Simulation summary

LaPt (space group Cmcm, no. 63) by DFT-PBEsol -> density of states within about 0.2 eV of the Fermi level 0.700 states/eV per atom, mean Fermi velocity 5.537 10⁵ m/s, Drude plasma energy (mean over directions) 5.332 eV, resistivity times mean free path, ρλ (mean over directions) 11.20 10⁻¹⁶ Ω m²
Cl3CsGe (space group R3m, no. 160) by MACE-MPA-0 (machine-learned potential) -> shear modulus (Hill average) 6.06 GPa, Young's modulus (Hill average) 14.99 GPa, elastic constant C11 17.80 GPa, elastic constant C12 5.04 GPa, elastic constant C13 6.52 GPa, elastic constant C33 13.77 GPa
H6LiNaSi (space group F-43m, no. 216), -0.5% strain applied along the [111] axis by DFT-PBE -> energy relative to the unstrained cell 0.069 meV/atom, uniaxial stress, positive in tension -0.265 GPa
CoNiSn2 (space group P-3m1) by DFT-PBE -> bulk modulus 112 GPa
Fe4Sc3Si4 (space group Immm, no. 71) by DFT-PBE -> formation energy -0.6 eV per atom
AgAl8CuNi2Pt4 (space group Imm2, no. 44), ε_biax = +3% in the (001) plane, all other strains zero by DFT-PBE (remark: doubtful) -> energy relative to the unstrained cell 23.85 meV/atom
AlAsGaN (space group Pmc21, no. 26), in the GaAlNP lattice by DFT-PBEsol -> mean distance to the nearest neighbour 2.028 Å, mean distance from the As site to its 4 nearest neighbours 2.369 Å
Cd3Pt3Sn2 (space group Pm, no. 6) by PET-OMAD-S (machine-learned potential) (remark: without LO-TO splitting) -> highest zone-center phonon 188 cm⁻¹
LaFe12B6 (space group R-3m) by DFT-PBE -> lattice constant a 9.617 Å, lattice constant c 7.474 Å; vs measured: a = 9.631 Å (SrNi12B6 type, 298 K)
Ba2ZrTiO6 (space group P4/mmm), +4.5% uniaxial strain along [001], other dimensions held by DFT-PBEsol (remark: doubtful) -> hole mass (harmonic mean over directions) 1.288 m_e
C14GeSn (space group P-4m2, no. 115) by SevenNet-l3i5 (machine-learned potential) -> volume 8 Å³ per atom
wurtzite BeSe (space group P63mc, no. 186), -1.5% isotropic strain within the (0001) plane by DFT-PBEsol (remark: without LO-TO splitting) -> highest zone-center phonon 574 cm⁻¹; vs measured: BeSe (F-43m): highest zone-centre phonon 501 cm⁻¹ (film, Raman scattering)
HfMoS4, two-dimensional crystal, in the TiMoS4 lattice by DFT (r2SCAN) -> work function 6.2 eV
BeMg3O4 (space group I-42m) by AM05 (remark: doubtful: it includes the strain energy of another functional's geometry) -> formation energy -2.5 eV per atom
Se10Sn4Zr (space group P-3m1, no. 164) by DFT-PBE (remark: doubtful: it includes the strain energy of another functional's geometry) -> formation energy -0.5 eV per atom
NY (space group Fm-3m, no. 225), in the ScN lattice by DFT-PBE -> longitudinal speed of sound in a polycrystal 9.347 km/s, transverse speed of sound in a polycrystal 5.034 km/s, elastic Debye temperature 740.7 K
O4TiZr (space group I-4m2, no. 119), +1% isotropic strain within the (001) plane by hybrid DFT (HSE06) -> computed smallest direct gap 4.095 eV; vs measured: unstrained O4TiZr (alloy, Pbcn): band gap 3.65 eV (diffuse reflectance at room temperature)
Pb3SeTe2 (space group P-3m1, no. 164) by DFT (r2SCAN) -> density 8.018 g/cm³, mean distance to the nearest neighbour 3.185 Å, lattice constant a 4.537 Å, lattice constant c 11.10 Å, mean distance from the Pb site to its 6 nearest neighbours 3.209 Å
rhombohedral KNbO3 (space group R3m, no. 160), +2% strain applied along the [0001] axis by DFT (LDA) -> energy relative to the unstrained cell 3.228 meV/atom, uniaxial stress, positive in tension 4.159 GPa
Hf3Ti5N8 (space group P2/m), +3% biaxial strain in the (001) plane, other dimensions held by DFT (r2SCAN) -> density of states within about 0.4 eV of the Fermi level 0.420 states/eV per atom, energy relative to the unstrained cell 34.97 meV/atom, mean in-plane stress, positive in tension 17.36 GPa
GaIn3S2Se2 (space group P3m1, no. 156), -2% isotropic strain within the (0001) plane by PBEsol+D3(BJ) -> electron effective mass 0.12 electron masses
F4RbY (space group R-3m, no. 166) by HSE06@PBE -> computed smallest direct gap 9.395 eV
C2Co3In2Ni3 (space group P-4m2, no. 115) by DFT (LDA) -> density of states within about 0.2 eV of the Fermi level 0.788 states/eV per atom, spin polarisation near the Fermi level -2.28 %, largest spin moment on one atom 0.235 μB
NbO4Y (space group P-4m2, no. 115), at 12 GPa by DFT-PBEsol -> volume 11 Å³ per atom; vs measured: NbO4Y (C2/c) at ambient pressure: volume 12.36 Å³/atom (diffraction)